DFT results

an optimally tuned hybrid (PBE-based) run on TiLaNaO4 [P4/nmm] finished: tuned share of exact exchange at short range = 22.2 %, spread of the Wannier function that it's tuned on = 1.51 Å²
r²SCAN+rVV10 run on Cd4SiSe6 [Cc] finished: density = 5.52 g/cm³, energy above competing phases = -15 meV/atom, cohesive energy = 3.08 eV/atom [experiment: density 5.56 g/cm³ (α, monoclinic, experimental density)]
HSE06 run on AgKF2 [R-3m] finished: theoretical least direct gap = 3.83 eV
r²SCAN run on BeSrO2 [I-42d] finished: net magnetic moment = 0.00 μB per atom
DD-r²SCANH with spin-orbit coupling run on BaBr2·2H2O [P4/nmm] finished: theoretical band gap = 7.01 eV
PBE run on h-BN:C,O,Be (C on B site (0,0) and N site (0,0), O on N site (-1,0), Be on B site (1,0)) finished: zero-phonon line = 3.128 eV, Huang-Rhys factor S = 1.02, Stark dipole = 4.47 D, triplet above the ground state = 2.83 eV
r²SCAN run on Cu2ScP2 [P-3m1] finished: volume = 15.4 Å³ per atom
r²SCAN+rVV10 run on Al4GeAs2I2 [C222_1] finished: theoretical band gap = 1.71 eV
r²SCAN run on Mg(BF4)2 [P-3m1] finished: density = 2.57 g/cm³, energy above competing phases = -42 meV/atom, cohesive energy = 5.21 eV/atom
HSE06 run on trilithium tantalate [C2/m] finished: theoretical band gap = 5.20 eV [experiment: Li3TaO4 (alloy, Fm-3m): band gap 4.65 eV]
r²SCAN+rVV10 run on YRhTe [F-43m], (331) surface (remark: may be polar) finished: surface energy = 1.39 J/m²
r²SCAN run on cation-first InP/In2PAs interface with In2PAs under +0% strain (remark: positive if it keeps its carrier in the second material) finished: valence band offset = 0.0961 eV, conduction band offset = 0.290 eV
PBE run on cation-first Al2Ga2PSb3/Ga3InAs4 interface with Ga3InAs4 under +1% strain (remark: positive if it keeps its carrier in the second material) finished: valence band offset = -0.313 eV, conduction band offset = 0.384 eV
HSE06 with charge correction, with the valence edge from PBE+U shifted to HSE06 run on (Ba, O) defect pair in the Ga20In16N36 layer (d = 20 nm) finished: level above the valence edge = 0.6620 eV
LDA run on Ca on H-passivated 2-atomic-layer AlP on GaP(110) finished: electron barrier = 0.898 eV, log10 of the density of mid-gap states = 13.18 per eV and cm², work of separation = 2.23 J/m²
HSE06 run on yttrium gallium garnet (YGG) finished: theoretical least direct gap = 5.35 eV [experiment: optical gap 5.93 eV (8 K, host exciton peak)]